DFT results

| Crystal | Space group | System | Functional | Remark | Result | experiment |
|---|---|---|---|---|---|---|
| SnTiSi2O8 | Immm | with the lattice vectors of SnGeSi2O8 | DFT (PBE) | - | hole eff. mass (directional harmonic avg.) 1.742 m₀ | - |
| Al4TeSe2S | P3m1 | uniaxially strained by +1.6% along [1-100], zero transverse strain | SevenNet-l3i5+D3(BJ) (machine-learned potential) | - | energy relative to the unstrained structure 1.487 meV atom⁻¹; uniaxial stress (+ tensile, − compressive) 1.123 GPa | - |
| ordered CdSe0.375Te0.625 | Pm | Pm atomic arrangement with 54% mixed pairs | r2SCAN meta-GGA | - | E_form -0.6 eV atom⁻¹ | - |
| greenockite (cadmium sulfide) | - | uniaxial strain ∥ [11-20]: +2% | Stillinger-Weber (force field) | - | energy relative to the unstrained structure 3.150 meV atom⁻¹; uniaxial stress (+ tensile, − compressive) 2.018 GPa | - |
| GeSi2N4 | P21/m | with the lattice vectors of SnSi2N4 | r2SCAN meta-GGA | - | nearest-neighbor distance averaged over all atoms 1.805 angstrom; average distance from the Ge site to its 4 nearest neighbors 1.899 angstrom | - |
| ordered Cd0.8Hg0.2S | P3m1 | - | Stillinger-Weber (force field) | - | volume per atom 25 Å^3/atom | - |
| MnReYbSb2 | P3m1 | uniaxially strained by +1.5% along [0001], zero transverse strain | SCAN | doubtful; 4f moments left out | electronic DOS in a window of about ±0.2 eV centered on the Fermi energy 0.589 states/eV per atom; spin polarisation near the Fermi level 43.27 %; largest local spin magnetic moment μ_spin 3.278 μ_B | - |
| rock-salt mercury telluride | - | - | r2SCAN meta-GGA | - | volume per atom 28 Å^3/atom | HgTe (F-43m): volume 34.01 Å³/atom (diffraction) |